DFT results

Calculations on inverse perovskite Ba₃GeO (space group Pnma, orthorhombic) with r2SCAN+rVV10 yield a highest principal lattice thermal conductivity (LTC) at 300 K from an r2SCAN phonon BTE calculation of 1.25 W/m-K. Calculations on spinel CdFe₂O₄ (space group Fd3̄m, cubic) (temperature: 300) with r2SCAN (remark: without scattering by spins) yield a highest principal lattice thermal conductivity (LTC) at 300 K from an r2SCAN phonon BTE calculation of 7.25 W/m-K, an isotope-pure κph at T = 300 K, averaged over directions (BTE, r2SCAN) of 7.30 W/m-K, a κph,a (300 K, r2SCAN BTE) of 7.25 W/m-K, a lattice contribution to the thermal conductivity along b at 300 K (Boltzmann transport, r2SCAN meta-GGA) of 7.25 W/m-K and a κph ∥ c (300 K, BTE, r2SCAN) of 7.25 W/m-K. Calculations on LaOI (space group P4/nmm, tetragonal) with r2SCAN+rVV10 yield a highest principal lattice thermal conductivity (LTC) at 300 K from an r2SCAN phonon BTE calculation of 8.46 W/m-K. Calculations on RbY(SeO₃)₂ (space group Pnma, orthorhombic) with r2SCAN yield a highest principal lattice thermal conductivity (LTC) at 300 K from an r2SCAN phonon BTE calculation of 1.78 W/m-K. With r2SCAN, we obtain for Zn₅Te₄Se (space group I4̄, tetragonal) (temperature: 300) a highest principal lattice thermal conductivity (LTC) at 300 K from an r2SCAN phonon BTE calculation of 11.55 W/m-K, an isotope-pure κph at T = 300 K, averaged over directions (BTE, r2SCAN) of 11.78 W/m-K, a Γ_4ph/Γ_total of heat-carrying phonons at 300 K (r2SCAN, BTE) of 13.8 %, a mean free path above which phonons carry half of the heat at 300 K (Boltzmann transport, r²SCAN) of 177.5 nm, a κph,a (300 K, r2SCAN BTE) of 11.55 W/m-K and a lattice contribution to the thermal conductivity along b at 300 K (Boltzmann transport, r2SCAN meta-GGA) of 11.55 W/m-K. Calculations on stannite-type Cu₂ZnSiTe₄ with r2SCAN yield a highest principal lattice thermal conductivity (LTC) at 300 K from an r2SCAN phonon BTE calculation of 9.25 W/m-K and a relative increase in r²SCAN κ_lat at T = 300 K on removing phonon-isotope scattering of 2.6 %. With r2SCAN, we obtain for Y2TeSe2 (space group Immm) a highest principal lattice thermal conductivity (LTC) at 300 K from an r2SCAN phonon BTE calculation of 6.22 W/m-K. With r2SCAN, we obtain for lithium nickel fluoride (Li₂Ni₃F₈) (space group P4₃32, cubic) (temperature: 300) (remark: without scattering by spins) a highest principal lattice thermal conductivity (LTC) at 300 K from an r2SCAN phonon BTE calculation of 5.18 W/m-K, an isotope-pure κph at T = 300 K, averaged over directions (BTE, r2SCAN) of 5.22 W/m-K, a κph,a (300 K, r2SCAN BTE) of 5.18 W/m-K, a lattice contribution to the thermal conductivity along b at 300 K (Boltzmann transport, r2SCAN meta-GGA) of 5.18 W/m-K and a κph ∥ c (300 K, BTE, r2SCAN) of 5.18 W/m-K. Calculations on zinc beryllium telluride (ZnBe₂Te₃) (space group Cc, monoclinic) with r2SCAN yield a highest principal lattice thermal conductivity (LTC) at 300 K from an r2SCAN phonon BTE calculation of 18.67 W/m-K. With r2SCAN, we obtain for Cu₂SiTe₂S (space group Cmc2₁, orthorhombic) a highest principal lattice thermal conductivity (LTC) at 300 K from an r2SCAN phonon BTE calculation of 4.57 W/m-K. Calculations on RuSi₄P₄ (space group P1, triclinic) with r2SCAN yield a highest principal lattice thermal conductivity (LTC) at 300 K from an r2SCAN phonon BTE calculation of 43.59 W/m-K. Calculations on magnesium mercury cadmium sulfide (MgHg₂CdS₄) (space group I4̄2m, tetragonal) with r2SCAN yield a highest principal lattice thermal conductivity (LTC) at 300 K from an r2SCAN phonon BTE calculation of 1.25 W/m-K. With r2SCAN+rVV10, we obtain for strontium cadmium arsenide (Sr₂CdAs₂) (space group Cmc2₁, orthorhombic) a highest principal lattice thermal conductivity (LTC) at 300 K from an r2SCAN phonon BTE calculation of 2.64 W/m-K. With r2SCAN, we obtain for holmium scandium oxide (Ho₃ScO₆) (space group R3̄, rhombohedral) a highest principal lattice thermal conductivity (LTC) at 300 K from an r2SCAN phonon BTE calculation of 12.94 W/m-K. Calculations on SiS₂ (space group P2₁/c, monoclinic) with r2SCAN+rVV10 yield a highest principal lattice thermal conductivity (LTC) at 300 K from an r2SCAN phonon BTE calculation of 2.94 W/m-K. Calculations on platinum tin telluride (PtSnTe) (space group P2₁3, cubic) with r2SCAN yield a highest principal lattice thermal conductivity (LTC) at 300 K from an r2SCAN phonon BTE calculation of 9.81 W/m-K. With r2SCAN+rVV10, we obtain for LiGaPo₂ (space group I4̄2d, tetragonal) a highest principal lattice thermal conductivity (LTC) at 300 K from an r2SCAN phonon BTE calculation of 2.10 W/m-K. Calculations on CuGa5Se8 (space group P-42m) with r2SCAN yield a highest principal lattice thermal conductivity (LTC) at 300 K from an r2SCAN phonon BTE calculation of 7.32 W/m-K. With r2SCAN, we obtain for praseodymium gallium oxide (PrGaO₃) (space group Pnma, orthorhombic) a highest principal lattice thermal conductivity (LTC) at 300 K from an r2SCAN phonon BTE calculation of 6.49 W/m-K. With r2SCAN, we obtain for SrInON (space group Pca2₁, orthorhombic) a highest principal lattice thermal conductivity (LTC) at 300 K from an r2SCAN phonon BTE calculation of 8.93 W/m-K. With r2SCAN+rVV10, we obtain for cadmium zinc telluride (Cd₄ZnTe₅) (space group I4̄, tetragonal) (temperature: 300) a highest principal lattice thermal conductivity (LTC) at 300 K from an r2SCAN phonon BTE calculation of 4.35 W/m-K, an isotope-pure κph at T = 300 K, averaged over directions (BTE, r2SCAN) of 4.15 W/m-K, a Γ_4ph/Γ_total of heat-carrying phonons at 300 K (r2SCAN, BTE) of 24.7 %, a mean free path above which phonons carry half of the heat at 300 K (Boltzmann transport, r²SCAN) of 180.1 nm, a κph,a (300 K, r2SCAN BTE) of 4.35 W/m-K and a lattice contribution to the thermal conductivity along b at 300 K (Boltzmann transport, r2SCAN meta-GGA) of 4.35 W/m-K. With r2SCAN, we obtain for magnesium zinc selenide (MgZn₃Se₄) (space group P4̄3m, cubic) a highest principal lattice thermal conductivity (LTC) at 300 K from an r2SCAN phonon BTE calculation of 13.22 W/m-K and a relative increase in r²SCAN κ_lat at T = 300 K on removing phonon-isotope scattering of 5.4 %. Calculations on AgAsO2 (space group C2) with r2SCAN yield a highest principal lattice thermal conductivity (LTC) at 300 K from an r2SCAN phonon BTE calculation of 1.35 W/m-K and a relative increase in r²SCAN κ_lat at T = 300 K on removing phonon-isotope scattering of 0.13 %. Calculations on magnesium zinc telluride (MgZn₃Te₄) (space group I4̄2m, tetragonal) with r2SCAN yield a highest principal lattice thermal conductivity (LTC) at 300 K from an r2SCAN phonon BTE calculation of 12.77 W/m-K. Calculations on ZnBeTe2 (space group P-4m2) with r2SCAN+rVV10 yield a highest principal lattice thermal conductivity (LTC) at 300 K from an r2SCAN phonon BTE calculation of 22.65 W/m-K and a κL enhancement of the isotopically pure crystal over natural abundance at 300 K in r2SCAN with van der Waals interactions of 9.5 %. Calculations on CsY(SeO3)2 (space group Pa-3) with r2SCAN yield a highest principal lattice thermal conductivity (LTC) at 300 K from an r2SCAN phonon BTE calculation of 0.97 W/m-K. Calculations on kesterite-type CuZn₂InS₄ (temperature: 300) with r2SCAN yield a highest principal lattice thermal conductivity (LTC) at 300 K from an r2SCAN phonon BTE calculation of 12.68 W/m-K, an isotope-pure κph at T = 300 K, averaged over directions (BTE, r2SCAN) of 12.70 W/m-K, a Γ_4ph/Γ_total of heat-carrying phonons at 300 K (r2SCAN, BTE) of 15.8 %, a mean free path above which phonons carry half of the heat at 300 K (Boltzmann transport, r²SCAN) of 211.0 nm, a κph,a (300 K, r2SCAN BTE) of 12.68 W/m-K and a lattice contribution to the thermal conductivity along b at 300 K (Boltzmann transport, r2SCAN meta-GGA) of 12.68 W/m-K. With r2SCAN, we obtain for ZnAlSbTe (space group R3m, rhombohedral) a highest principal lattice thermal conductivity (LTC) at 300 K from an r2SCAN phonon BTE calculation of 16.13 W/m-K. With r2SCAN, we obtain for cesium magnesium tin telluride (Cs₂MgSnTe₄) (space group I4̄2m, tetragonal) a highest principal lattice thermal conductivity (LTC) at 300 K from an r2SCAN phonon BTE calculation of 1.45 W/m-K. With r2SCAN, we obtain for zinc beryllium oxide (ZnBeO₂) (space group I4̄2d, tetragonal) a highest principal lattice thermal conductivity (LTC) at 300 K from an r2SCAN phonon BTE calculation of 28.16 W/m-K. Calculations on chalcopyrite CuGaTe₂ (space group I4̄2d, tetragonal) (temperature: 300) with r2SCAN+rVV10 yield a highest principal lattice thermal conductivity (LTC) at 300 K from an r2SCAN phonon BTE calculation of 13.16 W/m-K, an isotope-pure κph at T = 300 K, averaged over directions (BTE, r2SCAN) of 13.41 W/m-K, a Γ_4ph/Γ_total of heat-carrying phonons at 300 K (r2SCAN, BTE) of 16.0 %, a mean free path above which phonons carry half of the heat at 300 K (Boltzmann transport, r²SCAN) of 199.2 nm, a κph,a (300 K, r2SCAN BTE) of 13.16 W/m-K and a lattice contribution to the thermal conductivity along b at 300 K (Boltzmann transport, r2SCAN meta-GGA) of 13.16 W/m-K. Experiment gives it a thermal conductivity of 6.7 W/(m K) (300 K, less the electrons' part, lattice part). With r2SCAN, we obtain for lanthanum zinc oxide (La₂ZnO₄) (space group Pnma, orthorhombic) a highest principal lattice thermal conductivity (LTC) at 300 K from an r2SCAN phonon BTE calculation of 4.52 W/m-K.